{"formula": "ThAu2P2", "sg": "P-3m1", "xc": "DFT (r2SCAN)", "volume [Å³ per atom]": 20.8}
{"formula": "barium zincate", "sg": "P3_221, #154", "experimental value": "volume = 16.84 Å³/atom (diffraction)", "xc": "r2SCAN+rVV10", "volume [Å³ per atom]": 16.6}